{"formula": "Na₂₃LiGe₂Si₉O₃₂(O₂)₂", "sg": "P1, no. 1", "xc": "HSE", "cell volume per atom [Å³/atom]": 13.4}
{"formula": "ordered In₂Se₂.₅S₀.₅", "sg": "Imma, no. 74", "xc": "r2SCAN+rVV10", "cell volume per atom [Å³/atom]": 26.9}
{"formula": "LiMg₃AlTeSe₄", "sg": "R-3m, no. 166", "xc": "r2SCAN+rVV10", "cell volume per atom [Å³/atom]": 22.6}
{"formula": "Mg₆Ni₁₃Rh₃Si₇", "sg": "R3m, no. 160", "xc": "r²SCAN", "cell volume per atom [Å³/atom]": 12.6}
{"formula": "Na5NdO4", "sg": "Immm", "xc": "r²SCAN", "cell volume per atom [Å³/atom]": 15.0}
{"formula": "CsTa₁₂W₁₄Sb₄", "sg": "P4/mmm, no. 123", "xc": "r²SCAN", "cell volume per atom [Å³/atom]": 19.8}
{"formula": "Zr₅Hg₂Tl₂C₂N₂", "sg": "P-3m1, no. 164", "xc": "r²SCAN", "cell volume per atom [Å³/atom]": 17.3}
{"formula": "K₂Sr₈Te₉", "sg": "P2/m, no. 10", "xc": "vdW-DF-cx", "cell volume per atom [Å³/atom]": 39.4}
{"formula": "NiZnSi", "sg": "F-43m, no. 216", "xc": "r²SCAN", "cell volume per atom [Å³/atom]": 13.7}
{"formula": "ordered PdSb₀.₅AsP₀.₅", "sg": "P2/c, no. 13", "xc": "r²SCAN", "cell volume per atom [Å³/atom]": 21.0}
{"formula": "MnSi2O6", "sg": "P-1", "xc": "r2SCAN+U+rVV10", "cell volume per atom [Å³/atom]": 11.6}
{"formula": "EuCo₅", "sg": "P6/mmm, no. 191", "xc": "r²SCAN", "cell volume per atom [Å³/atom]": 14.2}
{"formula": "Ba(O₂)₂", "sg": "I4₁/amd, no. 141", "xc": "r²SCAN", "cell volume per atom [Å³/atom]": 40.1}
{"formula": "PbLa₆HfO₁₂", "sg": "R-3, no. 148", "xc": "r2SCAN+rVV10", "cell volume per atom [Å³/atom]": 17.5}
{"formula": "Ba₂CeNbN₄", "sg": "P4/nmm, no. 129", "xc": "r²SCAN", "cell volume per atom [Å³/atom]": 18.9}
{"formula": "NiPtTe4", "sg": "P2/m", "xc": "r2SCAN+rVV10", "cell volume per atom [Å³/atom]": 23.8}
{"formula": "Ni₄Sn₃", "sg": "Pm, no. 6", "xc": "r²SCAN", "cell volume per atom [Å³/atom]": 15.5}
{"formula": "In₃TaO₇", "sg": "P-1, no. 2", "xc": "HSEsol", "cell volume per atom [Å³/atom]": 11.9}
{"formula": "Ta₄RePt₂", "sg": "P2₁/m, no. 11", "xc": "r²SCAN", "cell volume per atom [Å³/atom]": 16.6}
{"formula": "ordered Sr₀.₅Ca₀.₅Te", "sg": "R-3m, no. 166", "xc": "r2SCAN+rVV10", "cell volume per atom [Å³/atom]": 34.4}
{"formula": "Li₃NiFeSc₃O₈", "sg": "C2, no. 5", "xc": "r2SCAN+U", "cell volume per atom [Å³/atom]": 9.9}
{"formula": "Zr₅CSb₃", "sg": "P6₃/mcm, no. 193", "xc": "GGA-PBEsol", "cell volume per atom [Å³/atom]": 19.4}
{"formula": "ordered BaHf₀.₂₅Ti₀.₇₅O₃", "sg": "I4mm, no. 107", "xc": "r2SCAN+rVV10", "cell volume per atom [Å³/atom]": 13.2}
{"formula": "chalcopyrite BeGeP₂", "xc": "r2SCANh", "cell volume per atom [Å³/atom]": 17.4}
{"formula": "Sc₂Nb₂AlC₂Cl", "sg": "P6₃/mmc, no. 194", "xc": "r²SCAN", "cell volume per atom [Å³/atom]": 14.9}
{"formula": "AgCuAl₂Te₄", "sg": "I-4, no. 82", "xc": "r2SCAN+rVV10", "cell volume per atom [Å³/atom]": 28.6}
{"formula": "ullmannite-type PdSbS", "sg": "P213", "xc": "r²SCAN", "cell volume per atom [Å³/atom]": 20.3}
{"formula": "Fe₁₃Ga₃", "sg": "Amm2, no. 38", "xc": "r²SCAN", "cell volume per atom [Å³/atom]": 12.1}
{"formula": "Sr₁₅Ag₄O₂₄", "sg": "P2, no. 3", "xc": "r²SCAN", "cell volume per atom [Å³/atom]": 15.3}
{"formula": "BeSiN₂", "sg": "P-4m2, no. 115", "expt.": "BeSiN2 (Pna21): volume 8.36 Å³/atom (diffraction)", "xc": "r²SCAN", "cell volume per atom [Å³/atom]": 8.3}
{"formula": "K₄MgBr₆", "sg": "R-3c, no. 167", "xc": "r2SCAN+rVV10", "cell volume per atom [Å³/atom]": 31.6}
{"formula": "K₂SrCu₂Ge₂Se₆", "sg": "C2, no. 5", "xc": "r²SCAN", "cell volume per atom [Å³/atom]": 28.4}